Computed values

| formula | symmetry | system | theory | remark | calculated smallest direct gap [eV] | experimental value |
|---|---|---|---|---|---|---|
| TiO2 | P3221 | +0.8% biaxial strain in the (0001) plane | GFN1-xTB (tight binding) | - | 3.191 | unstrained TiO2 (anatase, I41/amd): smallest direct gap 3.5 eV |
| GaIn$_{3}$Se$_{4}$ | P3m1 | +1% equibiaxial strain in (0001), other strain components zero | HSE06@PBE | - | 0.729 | - |
| SnSi$_{9}$ | I$\bar{4}$m2 | uniaxial strain ∥ [001]: +1%, transverse dimensions constant | DFT (PBEsol) | - | 0.209 | - |
| W$_{2}$Se$_{3}$S | - | two-dimensional (2D) nanosheet | DFT (PBE) | - | 1.702 | - |
| tetragonal hafnium(IV) oxide | - | - | rSCAN | - | 5.263 | HfO2 (phase not stated): smallest direct gap 5.9 eV |
| GeSnI$_{4}$ | - | two-dimensional (2D) nanosheet, both in-plane lattice constants changed by +1.5% | HSE06+D3(BJ) | - | 3.025 | - |
| Ge$_{2}$OF$_{2}$ | C2/m | - | GW (G0W0@PBEsol) | - | 4.884 | - |
| zinc monoxide | - | - | AM05 | - | 0.848 | band gap 3.35 eV (wurtzite, 300 K, direct) |
| GeSi$_{5}$N$_{8}$ | I$\bar{4}$ | ε$_{biax}$ = +0.75% in the (100) plane | r2SCAN meta-GGA | - | 4.142 | - |
| Ti$_{2}$HfPb$_{3}$O$_{9}$ | P4/mmm | - | PBE0 | - | 3.764 | - |
| 2H-ScCuO2 | P63/mmc | -1.2% biaxial strain in the (10-10) plane | r2SCAN meta-GGA | - | 2.591 | unstrained ScCuO2 (3-layer polytype, R-3m): optical gap 3.88 eV (powder, UV-vis absorption spectra) |
| Zr$_{2}$CaPbO$_{6}$ | P4/mmm | - | HSE06 hybrid DFT | - | 4.138 | - |
| Mo$_{2}$Te$_{3}$S | - | two-dimensional (2D) nanosheet, both in-plane lattice constants changed by +1.2% | r2SCAN+SOC | - | 0.956 | - |
| CdZn5S6 | P3m1 | at 1 GPa | PBE+D3(BJ) | - | 1.911 | - |
| zincblende zinc monosulfide | - | - | GW (G0W0@PBE) | - | 3.315 | band gap 3.6 eV (β, 0 K) |
| AlB$_{7}$As$_{8}$ | Fmm2 | - | r2SCAN+rVV10 | - | 0.842 | - |
| wurtzite MgS | P63mc | - | GW (G0W0@PBE) | - | 5.107 | - |
| TiZrHf$_{2}$O$_{8}$ | P$\bar{4}$2m | ε$_{biax}$ = -1.5% in the (001) plane | HSE06 hybrid DFT | - | 5.257 | - |
| cubic lead(II) titanate | Pm$\bar{3}$m | starting from the Pm-3m structure | HSE06 hybrid DFT | - | 2.730 | - |
| GeSi$_{7}$ | Amm2 | at the lattice parameters of SnSi$_{7}$ | DFT (PBEsol) | - | 0.593 | - |
| In3GaAl2N6 | Cm | +2% biaxial strain in the (100) plane | DFT (PBE) | - | 0.759 | - |
| MoWS$_{4}$ | - | two-dimensional (2D) nanosheet | HSE06@PBE | - | 2.372 | - |
| magnesium germanium nitride | R$\bar{3}$m | +2% equibiaxial strain in (0001), other strain components zero | HSE06@PBE | - | 3.692 | MgGeN2 (Pna21): band gap 4.28 eV (film, optical transmittance) |
| Ga$_{2}$CuAgSe$_{4}$ | I$\bar{4}$ | ε$_{biax}$ = +1% in the (001) plane | DFT (PBEsol) | doubtful: the gap is so narrow that the bands may be crossed or inverted | 0.051 | - |